Formula; Symmetry; System; Method; Remark; Mean atomic volume [Å³ per atom]; experiment
AlPd2; #194; -; EAM (force field); -; 16; -
Ge13SiC2; #8; -1% uniaxial strain along [001]; DFT-r2SCAN; -; 19; -
anticotunnite lithium oxide; -; -; CHGNet 0.3.0 (machine-learned potential); -; 8; Li2O (Fm-3m): volume = 8.19 Å³/atom (diffraction)
Hf3Zr3Ta2N2; Fmmm; -; DFT-r2SCAN; -; 18; -
Ni2Ta; #65; -; DFT-r2SCAN; -; 13; Ni2Ta (I4/mmm): volume = 13.23 Å³/atom (diffraction)
ZrHfSeO5; #6; -0.5% uniaxial strain along [010]; r2SCAN+D3(BJ); -; 13; -
Ga5N2As2Sb; R3m; -; DFT-PBEsol; -; 19; -
Cu3Ni2; #71; -; DFT-HSE06; doubtful; 12; -
ReU3O12; #229; +1.5% biaxial strain in the (110) plane; DFT-r2SCAN; -; 17; -
WTa7; #12; -; DFT-r2SCAN; -; 18; -
Rh3Hf2Y2; #166; -; MACE-MPA-0 (machine-learned potential); -; 21; -
Ti2LaB2; #139; -; PET-OMat-S (machine-learned potential); -; 17; -
Al6C3N2; #166; at 6 GPa; MACE-MPA-0 (machine-learned potential); -; 11; Al6C3N2 (R-3m) at ambient pressure: volume = 11.08 Å³/atom (diffraction)
Pt2Li7; #162; -; DFT-HSE06; -; 16; -
HgK2Rb3Sb2; #166; -; DFT-PBEsol; -; 41; -
V2HfC2; #166; -3% uniaxial strain along [11-20]; DFT-PBEsol; -; 11; -
Li2CdPbO4; Imma; Imma order with 62% unlike pairs; SevenNet-l3i5 (machine-learned potential); -; 12; -
Zr3W2; I4/mmm; -0.8% uniaxial strain along [001]; r2SCAN+SOC; -; 20; -
AgPt4Sr2Sb3; #115; -3% uniaxial strain along [001]; PET-MAD-S 1.6 (machine-learned potential); -; 23; -
GaIr2Fe4Ge; #115; -; PET-OMat-S (machine-learned potential); -; 13; -
zinc-blende cadmium sulphide; #216; -; DFT-PBEsol; -; 25; volume = 24.81 Å³/atom (diffraction)
Hg2MgTe3; I4/mmm; -; MACE-MPA-0 (machine-learned potential); -; 30; -
Mg2AgAuSe4; Cmmm; -; DFT-r2SCAN; -; 24; -
Pt2TiW; #65; -; DFT-PBEsol; -; 15; -
C4H12Br6O4Ta2; #2; at 1.5 GPa; r2SCAN+D3(BJ)-ATM+SOC; -; 13; C4H12Br6O4Ta2 (P-1) at ambient pressure: volume = 14.38 Å³/atom (100 K, diffraction)
FeRbO6I; #149; at 5 GPa; PBEsol+U; doubtful; 15; -
Co3MoSi4; #146; -; GFN1-xTB (tight binding); -; 13; -
Ni3Co6NbTi2; #160; -0.5% biaxial strain in the (11-20) plane; DFT-HSE06; -; 11; -
dimanganese boride; #140; +1.5% biaxial strain in the (001) plane; vdW-DF2; -; 9; unstrained Mn2B (I4/mcm): volume = 9.29 Å³/atom (diffraction)
cesium hexachlorotantalate; #12; -; PET-OMat-S (machine-learned potential); -; 37; -
CdI2-type SiS2; P-3m1; -; r2SCAN+D4; -; 18; SiS2 (I-42d): volume = 21.34 Å³/atom (diffraction)
Mg2GdPd; I4/mmm; -; DFT-r2SCAN; -; 21; -